formula & space group & functional & result & measured \\
\hline
Bi2TiO5 & Cmc21, no. 36 & r²SCAN, without spin-orbit coupling, over all directions & mean electron mass 0.59 electron masses & - \\
Ag2InGaTe4 & I-4 & r²SCAN+rVV10 & calculated least direct gap 0.69 eV & AgGa0.5In0.5Te2 (alloy, I-42d): band gap 1.16 eV (film, 295 K, optical absorption edge) \\
RbIn5S8 & C2/m, no. 12 & r²SCAN+rVV10 & shear modulus 18 GPa; Young's modulus 48 GPa & - \\
9R-BaMnO3 & R-3m & r²SCAN+U & energy of formation -2.5 eV per atom & - \\